Calculated properties

delafossite copper tantalum nitride (R-3m) by r2SCANh → cell volume per atom 12.3 Å³/atom [experiment: volume = 12.38 Å³/atom (293 K, diffraction)]